First-principles data

monoclinic ordered Sc₀.₈In₀.₂N in C2/m (uniaxial strain ε = -0.5% along [010]) was studied in DFT-PBEsol, where its mean atomic volume equals 11.4 Å^3/atom.
Within DFT (LDA), 1T-TiSe2 in P-3m1 (remark: doubtful: the average over energy may be far from the value at the Fermi level itself, and can even change the other way) is found to have a density of states N(E) averaged over approximately EF ± 0.2 eV of 0.340 states/eV per atom.
As measured, GeSe2 (I-42d) has a = 5.731, c = 9.691 Å (powder X-ray diffraction). As measured, GeSe2 (orthorhombic) has a density of 4.345 g/cm³. Within DFT-PBE, GeSe2 in I-42d is found to have an a of 6.065 Å, a lattice parameter c of 9.644 Å, a mass density of 4.317 g/cm³ and a mean nearest-neighbour distance of 2.402 Å.
Within DFT-PBEsol, WS3 in P4/nmm is found to have a mass density of 3.981 g/cm³, a mean nearest-neighbour distance of 2.210 Å, an a of 6.295 Å, a lattice parameter c of 5.895 Å and an average S-site bond length (first coordination sphere) of 2.266 Å.
When GaN (P63mc) is measured, the formation enthalpy is -0.67 eV per atom (a quantity whose measured values have been debated). Within MACE-MPA-0 (machine-learned potential), hexagonal GaN in P6₃/mmc is found to have a ΔHf of 0.02 eV atom⁻¹.
A 2D sheet of SnSSe (both in-plane lattice constants changed by +4.8%) was studied in DFT-PBEsol (remark: without LO-TO splitting), where its top zone-centre optical mode equals 294 1/cm.
ScIn2YN4 in C2/m was studied in DFT (LDA) (remark: doubtful: it includes the strain energy of another functional's geometry), where its ΔHf equals -1.12 eV atom⁻¹.
Within PET-OMat-S (machine-learned potential), tetragonal ThRh₂Si₂ in I4/mmm (+2.4% equibiaxial strain in (100), other strain components zero) is found to have a lowest ω_opt(Γ) (< 0 if imaginary) of 94.96 1/cm.
rhombohedral NiCu₅Al₂ in R3̄m ((112̄0)-plane biaxial strain: -1%) was studied in MACE-MPA-0 (machine-learned potential), where its mean atomic volume equals 12.1 Å^3/atom.
Within DFT-PBEsol, a 2D sheet of GaS (at the lattice parameters of GaSe) is found to have a mean nearest-neighbour distance of 2.382 Å, a separation of the outermost nuclei along the surface normal of 4.448 Å and an average distance from the S site to its 3 nearest neighbors of 2.382 Å.
trigonal Ta₃Zr₂CrN₆ in P3m1 was studied in PET-OMat-S (machine-learned potential), where its K0 equals 256 GPa.
trigonal ordered Si₀.₅Ge₀.₅ in P3m1 ([11̄00], [0001] shear strain component = +2.25%) was studied in DFT-PBEsol, where its mean nearest-neighbour distance equals 2.387 Å, its distance from germanium to the closest atom in its first coordination shell equals 2.386 Å and its longest Ge–neighbour distance in the first coordination sphere equals 2.425 Å.
trigonal Hf₃S₄Se₂ in P3̄m1 (ordered, space group P3̄m1, 33% unlike pairs) was studied in HSE06@PBE, where its theoretical Eg^dir equals 2.315 eV.
Within DFT-PBEsol, tetragonal Hf₅TiN₆ in P4/mmm (+2% strain along [100], no Poisson relaxation) is found to have a density of states N(E) averaged over approximately EF ± 0.4 eV of 0.341 states/eV per atom, a strain energy of 6.561 meV atom⁻¹ and a longitudinal stress in uniaxial tension (+) or compression (−) of 9.411 GPa.
monoclinic Mg₃Zn₄O₇ in Cm (ordered, space group Cm, 52% unlike pairs) was studied in MACE-MPA-0 (machine-learned potential), where its mean atomic volume equals 12.3 Å^3/atom.
Within vdW-DF-C09, orthorhombic AlBN₂ in Amm2 (remark: doubtful: it relaxed to a cell whose proportions differ from the given one's by over 8%) is found to have a mean atomic volume of 10.0 Å^3/atom.